Calculated properties

Task: estimate the PET-OMat-S (machine-learned potential) result for tetragonal PbGeTi2O6 (I4mm, #107).
Answer: V/N 14.0 Å3/atom

Task: estimate the GFN1-xTB (tight binding) result for an ultrathin sheet of WSe2.
Answer: average two-dimensional elastic modulus E_2D 106.7 N/m

Task: estimate the PBEsol result for Mg4AsF5 (P31m) (remark: doubtful: the cell's symmetry or starting geometry may have kept it from a lower structure).
Answer: electron effective mass 0.34 m₀

Task: estimate the PBE result for trigonal PtK2C2 (P-3m1, #164) (+5.4% shear strain between [11-20] and [1-100]) (remark: without LO-TO splitting).
Answer: highest Γ-point phonon frequency 1782 cm^-1
Measurements on unstrained PtK2C2 (P-3m1) find a highest zone-centre phonon of 1840 cm⁻¹ (powder, Raman).

Q: What does PBE+D4 give for rhombohedral ordered AlP0.5As0.5 (R3m, #160) (-2.4% biaxial strain in the (11-20) plane)?
A: The ΔE vs. the undeformed cell is 13.03 meV atom⁻¹ and the ⟨σ_∥⟩ (tension positive) is -4.091 GPa.

Q: What does PBE give for orthorhombic Ni3Fe2Mn (Pmma, #51) (+0.75% uniaxial strain along [001])?
A: The V/N is 11.4 Å3/atom.

Q: What does PBEsol give for cubic ordered SnSe0.25S0.75 (Pm-3m, #221)?
A: The crystallographic density D_x is 5.559 g cm⁻³, the mean distance to the closest neighbouring atom is 2.895 angstrom, the unit-cell edge length a is 5.791 angstrom and the average nearest-neighbor distance at the 6-coordinate Sn site is 2.895 angstrom.

Q: What does GFN1-xTB (tight binding) give for HfZr3Se8 (P-3m1) (-0.8% biaxial strain in the (0001) plane) (remark: doubtful: it relaxed to a cell whose proportions differ from the given one's by over 8%)?
A: The V/N is 24.5 Å3/atom.

Q: What does GFN1-xTB (tight binding) give for orthorhombic ordered Al0.5Ga0.5P (Ima2, #46)?
A: The total energy with respect to the P-4m2-ordered phase is 1.926 meV atom⁻¹.

Task: estimate the r²SCAN+rVV10 result for trigonal ScLaO3 (P3m1, #156).
Answer: electron effective mass 0.99 m₀

Q: What does PBEsol give for orthorhombic Al4PAs2Sb (Pmm2, #25) (+3% biaxial strain in the (001) plane) (remark: without LO-TO splitting)?
A: The highest Γ-point phonon frequency is 402 cm^-1.

Task: estimate the PBE result for hexagonal Ni5Ca (P6/mmm, #191).
Answer: density of states within about 0.2 eV of the Fermi energy 1.202 states/eV per atom, electron spin polarization in an energy window around E_F -55.51 % and largest atomic spin magnetic moment 0.499 Bohr magnetons